Calculated properties

B3PW91 gives CuInSSe in I212121 (-0.75% uniaxial strain along [001]) a cell volume per atom of 23.2 Å3/atom. HISS predicts that PbZnP₂ in #122 (+3% (001) biaxial strain) has a cell volume per atom of 24.2 Å3/atom. PET-OMat-S (machine-learned potential) gives Ru₃Hf₃BP₂ in #189 a cell volume per atom of 14.4 Å3/atom. PET-OMAD-S (machine-learned potential) gives Ga₃PtBa in #107 a cell volume per atom of 21.4 Å3/atom. DFT-PBEsol gives Ta2CrIr in P4/mmm (-3.6% biaxial strain in the (001) plane) a cell volume per atom of 14.8 Å3/atom. DFT-PBEsol gives InKS in #11 a cell volume per atom of 28.7 Å3/atom. DFT (r2SCAN) gives BiBaO₂I in #63 a cell volume per atom of 25.6 Å3/atom. As measured, BiBaO2I (Cmcm) has a volume of 24.69 Å³/atom (diffraction). PET-OMAD-S (machine-learned potential) predicts that MgCdPt2In2 in P-4m2 (-2% biaxial strain in the (001) plane) has a cell volume per atom of 20.9 Å3/atom. WC gives SnRu in #221 a cell volume per atom of 16.4 Å3/atom. DFT (r2SCAN) gives NaKGe₂H₆ in #6 a cell volume per atom of 15.6 Å3/atom. MACE-MPA-0 (machine-learned potential) gives Au₂RhBa in #166 a cell volume per atom of 25.8 Å3/atom. DFT-PBEsol predicts that PbThNa₂SeS₃ in #6 has a cell volume per atom of 25.2 Å3/atom. r²SCAN+D3(BJ)-ATM predicts that TaBiCa₂O₆ in #148 has a cell volume per atom of 14.0 Å3/atom. DFT-PBEsol gives monoclinic Ga2S3 in Cc (-1% uniaxial strain along [010]) a cell volume per atom of 21.2 Å3/atom. Measurements on unstrained Ga2S3 (Cc) find a volume of 21.34 Å³/atom (294 K, diffraction). PET-OMat-S (machine-learned potential) predicts that Mg₃Co₂Nb₃ in #189 has a cell volume per atom of 16.8 Å3/atom. DFT-PBEsol predicts that Ge₅C in #4 (+4.5% uniaxial strain parallel to [010]) has a cell volume per atom of 17.0 Å3/atom. SOGGA predicts that AgAu₅ in #123 has a cell volume per atom of 16.6 Å3/atom. CAM-B3LYP gives 2H-silicon a cell volume per atom of 20.1 Å3/atom. As measured, Si (Fd-3m) has a volume of 20.02 Å³/atom (298 K, diffraction). SevenNet-l3i5 (machine-learned potential) gives TiTaB2 in Amm2 a cell volume per atom of 11.0 Å3/atom. DFT-PBEsol predicts that PtSi₂ in #64 has a cell volume per atom of 15.4 Å3/atom. hybrid DFT (HSE06) predicts that CdAg2SnTe4 in I-42m has a cell volume per atom of 34.1 Å3/atom. BEEF-vdW gives Ge₂P₂Te₅ in #164 a cell volume per atom of 27.7 Å3/atom. rev-vdW-DF2 predicts that NbTiC in #166 has a cell volume per atom of 13.7 Å3/atom. DFT-PBEsol gives YAl₂ (yttrium dialuminide) in #191 a cell volume per atom of 20.4 Å3/atom. DFT-PBEsol predicts that InAl6N7 in R3m has a cell volume per atom of 11.1 Å3/atom. DFT-PBEsol predicts that BiAlCa₂O₆ in #87 has a cell volume per atom of 11.8 Å3/atom. SCAN+rVV10 predicts that SiSeS in #4 has a cell volume per atom of 24.9 Å3/atom. DFT (r2SCAN) gives BaSr4O5 in C2/m a cell volume per atom of 18.0 Å3/atom. PET-OMAD-S+D3(BJ) (machine-learned potential) predicts that MoSTe in R3m (+2% biaxial strain in the (0001) plane) has a cell volume per atom of 19.6 Å3/atom. hybrid DFT (HSE06) gives SiSn in P63mc (-1.5% biaxial strain in the (0001) plane) a cell volume per atom of 26.4 Å3/atom. MS1 predicts that Al₄CaSrO₈ in #6 has a cell volume per atom of 10.9 Å3/atom. HISS predicts that Ag2SiS3 in Cc (-1% uniaxial strain along [010]) has a cell volume per atom of 21.3 Å3/atom.